nisbite (NiSb2): theory against experiment

Density: calculated: DFT-PBE 7.748 g/cm³; DFT-r2SCAN 7.92 g/cm³; r²SCAN+rVV10 8.02 g/cm³; DFT-PBEsol 8.103 g/cm³ | lab: 8 g/cm³ (nisbite, calculated from X-ray cell); 8.01 g/cm³ (marcasite, from X-ray cell)
Volume: calculated: PET-OMat-S (machine-learned potential) 21.48 Å³/atom; DFT-PBE 21.59 Å³/atom; PET-MAD-S 1.6 (machine-learned potential) 21.19 Å³/atom; DFT (LDA) 20.32 Å³/atom; CHGNet 0.3.0 (machine-learned potential) 21.63 Å³/atom; DFT-r2SCAN 21.13 Å³/atom; MACE-MPA-0 (machine-learned potential) 21.61 Å³/atom; PET-OMAD-S (machine-learned potential) 20.67 Å³/atom; SevenNet-l3i5 (machine-learned potential) 21.53 Å³/atom; mBEEF 20.44 Å³/atom; r²SCAN+rVV10 20.86 Å³/atom; rev-vdW-DF2 22.14 Å³/atom; DFT-PBEsol 20.64 Å³/atom; revPBE 22.3 Å³/atom | lab: 20.95 Å³/atom (diffraction); 19.00 Å³/atom (diffraction)
Formation energy: calculated: DFT (LDA) -0.147 eV/atom; MACE-MPA-0 (machine-learned potential) -0.211 eV/atom; PET-OMat-S (machine-learned potential) -0.189 eV/atom; DFT-r2SCAN -0.194 eV/atom; DFT-PBEsol -0.234 eV/atom; SevenNet-l3i5 (machine-learned potential) -0.213 eV/atom; r²SCAN+rVV10 -0.208 eV/atom; TM -0.256 eV/atom; DFT-PBE -0.201 eV/atom; the RPA on formation and cohesion (on r²SCAN's orbitals) -0.21 eV/atom | lab: -74.1 kJ/mol, or -0.256 eV/atom (formation enthalpy, ε)